Calculated properties

According to r²SCAN+SOC, triclinic Ti$_{2}$ZrHf$_{3}$N$_{6}$ [#2] ((001) biaxial strain, ε = -1.6%) has a DOS near E$_{F}$ (about ±0.4 eV) of 0.350 states/eV per atom. According to DFT (PBEsol), monoclinic Ni$_{3}$PdGe$_{4}$ [#6] (under 15 GPa pressure) has an electronic density of states at the Fermi level N(E$_{F}$) of 0.241 states/eV per atom. According to LAK, trigonal ordered Ta$_{0.5}$Nb$_{0.5}$C [#156] (with the lattice vectors of TaNbN$_{2}$) has a DOS near E$_{F}$ (about ±0.4 eV) of 0.435 states/eV per atom. According to r2SCAN meta-GGA, trigonal NiZnRb$_{2}$Cl$_{6}$ [#164] has a mean atomic volume of 25 Å³/atom. At the MACE-MPA-0 (machine-learned potential) level, a sheet of AgBiPCl (remark: without LO-TO splitting) shows a top zone-centre optical mode of 249 cm^-1. At the DFT (PBEsol) level, monoclinic LiCSe$_{2}$ [#14] shows a mean first-shell distance at the Se site of 1.921 Å. According to PBE+U, monoclinic NiGdSi$_{3}$ [#10] has a mean atomic volume of 17 Å³/atom. According to revPBE+D3(BJ), SnSi3C2Ge2 [P3m1] has a wavenumber of the lowest-lying optical phonon at the Brillouin zone centre (negative if imaginary) of 56.31 cm^-1. At the DFT (PBE) level, Ru2Co4NiPt [P2/m] shows a DOS near E$_{F}$ (about ±0.2 eV) of 1.478 states/eV per atom, a degree of spin polarisation around E$_{F}$ of -21.27 % and a maximum site-projected spin moment of 1.789 Bohr magnetons. At the DFT (PBE) level, trigonal Ta$_{3}$HfC$_{2}$N$_{2}$ [#156] shows a lattice parameter along the a axis of 3.085 Å, a lattice parameter c of 11.36 Å, a mass density of 13.71 g/cm3 and a ⟨d$_{NN}$⟩ of 2.266 Å. At the DFT (PBEsol) level, orthorhombic Mn$_{2}$Sr$_{2}$O$_{5}$ [#55] (↑↓↑↓ spin stacking of (100) planes) shows a computed VBM–CBM gap of 0.2 eV. According to SevenNet-0 (machine-learned potential), Li6CdTl5 [P3m1] (remark: without LO-TO splitting) has a top zone-centre optical mode of 269 cm^-1. At the DFT (PBE) level, TlNbC2 [P63mc] shows a Voigt–Reuss–Hill shear modulus of 33.87 GPa, an E$_{VRH}$ of 91.47 GPa, an elastic stiffness constant C$_{11}$ of 194.1 GPa, an elastic stiffness constant C$_{12}$ of 106.0 GPa and an elastic stiffness constant C$_{13}$ of 39.17 GPa. According to DFT (PBE), cubic strontium titanium trioxide (under 7.5 GPa pressure) (remark: doubtful) has a hole effective mass m$_{h}$* harmonically averaged over directions of 1.134 m_e. At the PET-OMat-S (machine-learned potential) level, tetragonal CoCdO$_{2}$ [#123] (remark: not the ground state; without LO-TO splitting) shows a top zone-centre optical mode of 453 cm^-1. At the DFT (PBEsol) level, tetragonal AlRuLa$_{2}$O$_{6}$ [#123] shows a mean atomic volume of 11 Å³/atom. According to PBE+D3(BJ), orthorhombic MoWNb$_{2}$S$_{8}$ [#25] (+1% strain applied along the [100] axis) has a strain energy E$_{s}$ of 1.045 meV atom⁻¹ and a longitudinal stress in uniaxial tension (+) or compression (−) of 1.901 GPa. According to MACE-MPA-0 (machine-learned potential), hexagonal PdRuMn$_{6}$ [#187] has a mean atomic volume of 13 Å³/atom. According to DFT (PBE), orthorhombic SnCuMg$_{6}$ [#38] ((001) biaxial strain, ε = +3%) has a DOS near E$_{F}$ (about ±0.2 eV) of 0.397 states/eV per atom and an average in-plane stress (tensile positive) of 1.552 GPa. According to DFT (PBE), cubic strontium hafnium oxide [#221] (-1.6% strain applied along the [110] axis) has a mean atomic volume of 14 Å³/atom. At the SevenNet-l3i5 (machine-learned potential) level, BiTaO4 [Cmmm] shows a mean atomic volume of 15 Å³/atom. Experiment gives BiTaO4 (Pnna) a volume of 13.72 Å³/atom (diffraction). According to PBE0@PBE, B4 magnesium monoxide ((11$\bar{2}$0) biaxial strain, ε$_{∥}$ = +3%, ε$_{⊥}$ = 0) has a computed VBM–CBM gap of 5.5 eV. As measured, unstrained MgO (rock salt, Fm-3m) has a band gap of 7.7 eV. According to DFT (PBE), L10 ZnNi [#123] ((001) biaxial strain, ε = -1.6%) has a strain along the (001) plane normal of 2.437 %. At the PET-OMAD-S (machine-learned potential) level, CdGeAs2 [Cm] shows a mean atomic volume of 26 Å³/atom. According to DFT (PBE), monoclinic BiSbS$_{3}$ [#9] has a hole effective mass m$_{h}$* harmonically averaged over directions of 1.328 m_e. At the MACE-MPA-0 (machine-learned potential) level, tetragonal LaCa$_{2}$CP [#99] (under 4 GPa pressure) (remark: doubtful: it relaxed to a cell whose proportions differ from the given one's by over 8%) shows a mean atomic volume of 23 Å³/atom. According to DFT (PBE), cubic ordered Al$_{0.75}$Ga$_{0.25}$N [#221] ((001) biaxial strain, ε = +0.75%) has a computed VBM–CBM gap of 1.6 eV. Experiment gives Al0.75Ga0.25N (alloy, wurtzite, P63mc) a band gap of 5.25 eV (film, 300 K, deep-UV photoluminescence). According to r2SCAN meta-GGA, CsCl-type LaZn [Pm-3m] (-3% biaxial strain in the (111) plane) (remark: without LO-TO splitting) has a top zone-centre optical mode of 136 cm^-1. According to DFT (PBEsol), Mn2AlBi3 [P-6m2] (at 9 GPa) has a DOS near E$_{F}$ (about ±0.2 eV) of 0.979 states/eV per atom, a degree of spin polarisation around E$_{F}$ of -58.36 % and a maximum site-projected spin moment of 2.653 Bohr magnetons. According to DFT (PBE), cubic perovskite calcium metastannate [#221] has a computed VBM–CBM gap of 1.3 eV. Measurements on CaSnO3 (orthorhombic perovskite) find a band gap of 4.4 eV. At the DFT (PBEsol) level, rhombohedral MnB$_{2}$VO$_{6}$ [#148] shows a net magnetic moment μ of 0.6 μB/atom. At the DFT (PBE) level, hexagonal VSiC$_{2}$ [#186] (remark: doubtful: it includes the strain energy of another functional's geometry) shows a ΔH$_{f}$ of 0.1 eV/atom.